First-principles data

Q: What does HISS give for In2S2Se (Imm2, No. 44)?
A: The computed Eg is 1.57 eV.

Q: What does PBEsol give for Na2TeBr6 (Fm-3m)?
A: The atomic volume is 32.1 Å³/atom.

Q: What does r2SCAN give for ordered Mg0.2Zn0.8Se0.4Te0.6 (I-4m2, No. 119) (uniaxially strained by +1.2% along [001])?
A: The strain energy is 0.496 meV per atom and the uniaxial stress σ (positive in tension) is 0.498 GPa.

Q: What does PBEsol+D3 give for wurtzite aluminum phosphide?
A: The atomic volume is 20.5 Å³/atom.

Q: What does LDA give for 3R-molybdenum ditelluride (R3m, No. 160) ((0001) in-plane biaxial strain of +1.5%)?
A: The atomic volume is 24.6 Å³/atom.
Experiment gives unstrained MoTe2 (P63/mmc) a volume of 24.96 Å³/atom (diffraction).

Task: estimate the HSE06 result for YScAg (I4mm).
Answer: atomic volume 25.0 Å³/atom

Task: estimate the PBEsol result for In5P2AsNSb (Cm).
Answer: D(E) averaged from about 0.4 eV below to about 0.4 eV above EF 0.085 states/eV per atom and mixing enthalpy with respect to Cm In5P2As2Sb and Cm In5P2N2Sb 15.57 meV per atom

Q: What does MACE-MPA-0 (machine-learned potential) give for Na2TlPO4 (I-42m, No. 121) (remark: doubtful: the cell is unstable against strain in DFT)?
A: The K0 is 48 GPa.

Task: estimate the HSE06 result for D022 niobium trialuminide.
Answer: frequency of the lowest Γ-point optical mode (negative values denote imaginary frequencies) 177.9 1/cm

Task: estimate the TM result for NbRu2Ge (Fm-3m).
Answer: atomic volume 14.6 Å³/atom

Task: estimate the LDA result for WRu2Cu (Cmcm, No. 63).
Answer: D(E) averaged from about 0.2 eV below to about 0.2 eV above EF 0.759 states/eV per atom

Q: What does r2SCAN give for Pt6CdAg3 (Pm, No. 6) ((010) in-plane biaxial strain of +0.75%)?
A: The longest Cd–X distance (X = first-shell neighbor) is 2.901 Å and the strain perpendicular to the (010) plane is -0.628 %.

Task: estimate the r2SCAN result for CdSiP2 (I-42d) (remark: without LO-TO splitting).
Answer: maximum zone-center phonon frequency (no LO-TO splitting) 477 1/cm

Task: estimate the HSE12s result for CZTS (Cu2ZnSnS4) (I-4, No. 82).
Answer: frequency of the lowest Γ-point optical mode (negative values denote imaginary frequencies) 75.32 1/cm

Q: What does PBEsol give for MgZnSn (F-43m, No. 216)?
A: The K0 is 55 GPa.

Task: estimate the PBEsol result for YNiLiSi2 (I-4m2, No. 119) (remark: without LO-TO splitting).
Answer: maximum zone-center phonon frequency (no LO-TO splitting) 539 1/cm